Simulation summary

## Cr2 Mo1 Rh9 (P-3m1)
WC results
magnetic moment per atom: 0.27 μB/atom

## NiSnF6 (R-3), at 2.5 GPa
PBEsol results
magnetic moment per atom: 0.25 μB/atom

## vanadium disulfide (VS2) (Pa-3), cell parameters taken from MnS2
HSE06 results
magnetic moment per atom: 1.00 μB/atom

## Fe3 Ga1 Pb2 (P6/mmm)
PBEsol results
magnetic moment per atom: 0.00 μB/atom

## O3 Ti1 (R-3m)
vdW-DF results
remark: doubtful: a missing or small moment may come from starting with too little spin, or none
magnetic moment per atom: 0.00 μB/atom

## Mo3 S6 Te2 Ti1 (P3m1), cell parameters taken from ZrMo3S6Te2
PBEsol results
magnetic moment per atom: 0.00 μB/atom

## Co3 Ga4 Mn1 (P4/mmm), uniaxially strained by +3% along [001], zero transverse strain
HISS results
magnetic moment per atom: 1.06 μB/atom

## Co3 Mn1 (Pm-3m)
HSE06 results
magnetic moment per atom: 2.36 μB/atom
expt.: Co0.75Mn0.25 (alloy, Fm-3m): saturation moment per atom = 0.5 μB (magnetisation)